r2SCAN gives molybdenum(IV) oxide (Fd-3m) a unit-cell parameter a of 8.206 Å, a theoretical density of 6.151 g cm⁻³, an average distance from each atom to its closest neighbor of 2.042 Å and a shortest interatomic distance d_min of 2.042 Å. When MoO2 (P21/c) is measured, the density is 6.47 g/cm³ (given as specific gravity).

r2SCAN gives Sn-site Ga (Ga_Sn) (next to 4 S and 2 Se) in ordered SnS1.25Se0.75 (R3m) (12.5% Ga) a unit-cell parameter a of 7.369 Å, a cell length c of 18.67 Å, a mean distance between the dopant and its 6 nearest neighbours of 2.544 Å and a ΔV_atom/V_atom of -1.971 %.

PBE gives Al-site Si (Si_Al) in AlHf4N3 (P6_3/mmc) (25% Si) a unit-cell parameter a of 3.207 Å, a cell length c of 24.60 Å, a mean distance between the dopant and its 12 nearest neighbours of 2.989 Å and a ΔV_atom/V_atom of -0.784 %.

PBEsol predicts that Sc-site Al (Al_Sc) in F9LuSc2 (Cmmm) (1 in 4) has a unit-cell parameter a of 5.652 Å, a b of 17.14 Å, a cell length c of 4.031 Å, a mean distance between the dopant and its 6 nearest neighbours of 1.847 Å and a ΔV_atom/V_atom of -5.741 %.

PBE+D3(BJ) gives Hf3Se8Sn (P-3m1) a unit-cell parameter a of 7.532 Å, a cell length c of 6.056 Å, a theoretical density of 7.176 g cm⁻³, an average distance from each atom to its closest neighbor of 2.680 Å and an average interlayer distance d of 6.056 Å.

PBE gives AgAl3 (C2/m) a unit-cell parameter a of 10.20 Å, a b of 5.869 Å, a cell length c of 4.828 Å, a theoretical density of 4.627 g cm⁻³, an average distance from each atom to its closest neighbor of 2.799 Å and a lattice parameter β (conventional cell) of 110.3 °.

PBEsol gives Zn substituting for In (4-fold site) in InTe (I4/mcm) (25% Zn) a unit-cell parameter a of 7.958 Å, a cell length c of 7.010 Å, a mean distance between the dopant and its 4 nearest neighbours of 2.686 Å and a ΔV_atom/V_atom of -8.705 %.

r2SCAN gives Ag2Au (C2/c) a unit-cell parameter a of 5.024 Å, a b of 8.727 Å, a cell length c of 5.036 Å, a theoretical density of 13.16 g cm⁻³, an average distance from each atom to its closest neighbor of 2.901 Å and a lattice parameter β (conventional cell) of 109.4 °.

PBEsol predicts that Ga6AsSb5 (Pmm2) has a unit-cell parameter a of 4.272 Å, a b of 12.84 Å and a cell length c of 6.027 Å.

PBE predicts that In-site Ge (Ge_In) (site 1 of 2) in AlGaInN3 (Cm) (1 in 6) has a unit-cell parameter a of 12.15 Å, a b of 3.280 Å, a cell length c of 7.837 Å, a mean distance between the dopant and its 4 nearest neighbours of 1.925 Å and a ΔV_atom/V_atom of -0.986 %.

PBE gives ScHf3 (P63/mmc) a unit-cell parameter a of 6.437 Å and a cell length c of 5.051 Å.

PBE gives Pb6S3SeTe2 (P2/m) a unit-cell parameter a of 7.642 Å, a b of 4.411 Å and a cell length c of 10.81 Å.

rev-vdW-DF2 predicts that C-site N (N_C) (site 2 of 5) in C5GeSn6 (P3m1) (20% N) has a unit-cell parameter a of 3.646 Å, a cell length c of 19.09 Å, a mean distance between the dopant and its 4 nearest neighbours of 2.219 Å and a ΔV_atom/V_atom of 1.659 %.

PBEsol predicts that Al2BGaNP3 (Amm2) has a unit-cell parameter a of 3.475 Å, a b of 7.093 Å and a cell length c of 10.08 Å.

PBE gives ZrTiN2 (Pm) a unit-cell parameter a of 4.453 Å, a b of 4.452 Å and a cell length c of 7.035 Å.

PBEsol gives Al substituting for Si in GeSiN2O (Cm) (25% Al) a unit-cell parameter a of 5.705 Å, a b of 9.286 Å, a cell length c of 5.064 Å, a mean distance between the dopant and its 4 nearest neighbours of 1.827 Å and a ΔV_atom/V_atom of 3.761 %.

PBEsol predicts that ordered Ba0.5Sr0.5GeO3 (P4/mmm) has a unit-cell parameter a of 3.869 Å and a cell length c of 7.726 Å.

PBE predicts that a (0001) film of Rb3Bi (about 12 Å thick) has a unit-cell parameter a of 6.537 Å, an average distance from each atom to its closest neighbor of 3.839 Å and a z_max − z_min of the atomic positions of 9.675 Å.

PBE predicts that a substitutional Mn impurity (Mn_Ni) in nickel (1 in 27) has a unit-cell parameter a of 3.526 Å, a mean distance between the dopant and its 12 nearest neighbours of 2.495 Å and a ΔV_atom/V_atom of 0.660 %.

PBEsol gives rock-salt barium monoselenide a unit-cell parameter a of 6.566 Å, a theoretical density of 5.075 g cm⁻³, an average distance from each atom to its closest neighbor of 3.283 Å and a mean nearest-neighbour (NN) distance of selenium for a coordination number of 6 of 3.283 Å. In experiments on it, a = 6.6 Å and the density is 5.02 g/cm³ (B1).

PBE gives Hg substituting for In in InAlAsSb (Pmm2) (1 in 8) a unit-cell parameter a of 4.271 Å, a b of 4.408 Å, a cell length c of 6.284 Å, a mean distance between the dopant and its 4 nearest neighbours of 2.753 Å and a ΔV_atom/V_atom of -0.270 %.

r2SCAN predicts that NaO6ScSe2 (Pnma) has a unit-cell parameter a of 12.77 Å, a b of 5.506 Å and a cell length c of 8.156 Å. As measured, it has a = 12.807, b = 5.465, c = 8.141 Å (298 K, diffraction, on the paper's own axes).

PBE gives Ni-site Cu (Cu_Ni) in Co2NiSi6 (C2/m) (1 in 4) a unit-cell parameter a of 5.396 Å, a b of 5.384 Å, a cell length c of 8.509 Å, a mean distance between the dopant and its 8 nearest neighbours of 2.397 Å and a ΔV_atom/V_atom of 0.689 %.

PBEsol gives N-site C (C_N) (site 1 of 3) in Al4N5Y (R-3m) (5% C) a unit-cell parameter a of 2.993 Å, a cell length c of 36.79 Å, a mean distance between the dopant and its 6 nearest neighbours of 2.199 Å and a ΔV_atom/V_atom of 0.613 %.

r2SCAN gives AlAs3GaIn (P3m1) a unit-cell parameter a of 4.113 Å and a cell length c of 10.09 Å.

PBEsol predicts that magnesium tin nitride (P3m1) has a unit-cell parameter a of 3.420 Å and a cell length c of 5.543 Å.

r2SCAN predicts that ordered AlP0.4As0.6 (R3m) has a unit-cell parameter a of 3.956 Å and a cell length c of 48.45 Å.

LDA gives CdMgTe3Zn (Imm2) a unit-cell parameter a of 4.414 Å, a b of 4.403 Å, a cell length c of 18.91 Å, a theoretical density of 5.286 g cm⁻³, an average distance from each atom to its closest neighbor of 2.686 Å and a mean nearest-neighbour (NN) distance of zinc for a coordination number of 4 of 2.626 Å.

PBEsol gives C-site N (N_C) (site 6 of 8) in C8HfSi7 (Pm) (6.25% N) a unit-cell parameter a of 5.438 Å, a b of 3.126 Å, a cell length c of 10.27 Å, a mean distance between the dopant and its 4 nearest neighbours of 1.942 Å and a ΔV_atom/V_atom of -0.542 %.

PBEsol predicts that MgAl2O4 (Imma) has a unit-cell parameter a of 5.661 Å, a b of 5.729 Å and a cell length c of 8.062 Å.

r2SCAN predicts that H substituting for O (next to 2 Ru) in Sr2TiRuO6 (P4/mmm) (1 in 24) has a unit-cell parameter a of 5.576 Å, a cell length c of 3.851 Å, a mean distance between the dopant and its 2 nearest neighbours of 1.850 Å and a ΔV_atom/V_atom of -0.295 %.

PBEsol predicts that Ga3N4Y (P-43m) has a unit-cell parameter a of 4.687 Å.